Li2InCl5 [I4/m] was studied in SevenNet-l3i5 (machine-learned potential), where its bulk modulus K equals 20 GPa.
CdInAlO₄ [R3m] (-1.5% [0001] uniaxial strain) was studied in MACE-MPA-0 (machine-learned potential), where its mean atomic volume equals 12.6 A^3/atom.
MoSeTe [P-3m1] (biaxial ε∥ = +0.5%, (0001) plane) was studied in LDA, where its theoretical direct gap Eg,dir equals 1.150 eV.
Within optB88-vdW, ScVMo₂ [P2/m] (biaxial ε∥ = -1.5%, (010) plane) is found to have a theoretical band gap Eg of 0.00 eV.
Sr₃Hf₂ZrO₉ [P4/mmm] was studied in PBEsol (remark: doubtful), where its direction-averaged hole mass mh (harmonic mean) equals 1.223 m_0.
LiZnB₂ [P-6m2] (under 6 GPa) was studied in WC, where its electronic density of states near the Fermi level (within about 0.2 eV) equals 0.145 states/eV per atom.
Sr2RuSnO6 [I4/m] (+1.6% uniaxial strain along [001], other dimensions held) was studied in PBE, where its net magnetization equals 0.20 Bohr magnetons per atom.
Within PET-OMat-S (machine-learned potential), Cd₂AlNbS₆ [R3] is found to have an E_form of -0.72 eV per atom.
Within LDA, AlB3N3As [Pmm2] (remark: doubtful: it includes the strain energy of another functional's geometry) is found to have an E_form of -0.36 eV per atom.
Mg₄TiSiO₈ [F-43m] was studied in PBEsol, where its ρ_calc equals 3.580 g/cc, its ⟨dNN⟩ equals 1.835 angstrom, its lattice parameter along the a axis equals 8.236 angstrom and its mean distance d_avg of the 4 nearest atoms from the Ti site equals 1.823 angstrom.
Pb₂ZrHfO₆ [I4mm] was studied in LAK, where its theoretical direct gap Eg,dir equals 3.257 eV.
CoPt₃Ni₂Cu₆ [Pmm2] (+2.4% biaxial strain parallel to (100), zero out-of-plane strain) was studied in PBEsol, where its electronic density of states near the Fermi level (within about 0.4 eV) equals 0.851 states/eV per atom, its spin polarization around the Fermi energy equals -22.34 %, its max. atomic spin moment ms equals 1.706 Bohr magnetons and its average in-plane stress (tensile positive) equals 9.618 GPa.
Within LDA, BaPbZr₂O₆ [Pmm2] (-0.5% [010] uniaxial strain) is found to have a theoretical band gap Eg of 3.24 eV.
Within MACE-MPA-0 (machine-learned potential), Na₂Pt [P6₃/mmc] (biaxial ε∥ = +0.5%, (10-10) plane) is found to have a lowest optical phonon frequency at Γ (imaginary shown as negative) of -34.94 cm⁻¹.
Within PBEsol, rock-salt TiN [Fm-3m] is found to have a mean atomic volume of 9.3 A^3/atom. Experiment gives it a volume of 9.49 Å³/atom (diffraction).
Within rSCAN, Rb2PtI6 [Fm-3m] is found to have a conduction-band effective mass of 0.38 m_0.
An ultrathin sheet of Sn₃SSe₅ (biaxially strained in plane by +2%) was studied in r2SCAN, where its ⟨dNN⟩ equals 2.690 angstrom, its thickness d from the bottommost to the topmost atom equals 3.138 angstrom, its shortest Sn–neighbor distance in the first coordination shell equals 2.608 angstrom and its longest Sn–neighbour distance in the first coordination sphere equals 2.755 angstrom.
Within LDA, NiCu₃ [Cmmm] (remark: doubtful: it includes the strain energy of another functional's geometry) is found to have an E_form of 0.05 eV per atom.
Within GW (G₀W₀@PBE), LiInO2 [P-6m2] (at 4 GPa, started as P-6m2) is found to have a theoretical direct gap Eg,dir of 2.059 eV.
ordered In₀.₅Ga₀.₅S [P-6m2] (+4.5% biaxial strain parallel to (0001), zero out-of-plane strain) was studied in optB88-vdW (remark: doubtful: the gap is so narrow that the bands may be crossed or inverted), where its theoretical direct gap Eg,dir equals 0.114 eV.
Within r2SCAN, an ultrathin sheet of ordered MoS₀.₅Se₁.₅ (-1% in-plane uniaxial strain perpendicular to the shortest lattice vector) (remark: doubtful) is found to have an ionization potential of 5.45 eV.
Within MS2, FeNbTe₄ [Pm] is found to have an electronic density of states near the Fermi level (within about 0.4 eV) of 0.629 states/eV per atom.
Within LDA, InBSb₂ [P-4m2] is found to have a theoretical band gap Eg of 0.00 eV.
Nb₅Mn₅Si₆ [P31m] (under 2 GPa) was studied in PET-OMat-S (machine-learned potential), where its mean atomic volume equals 14.3 A^3/atom.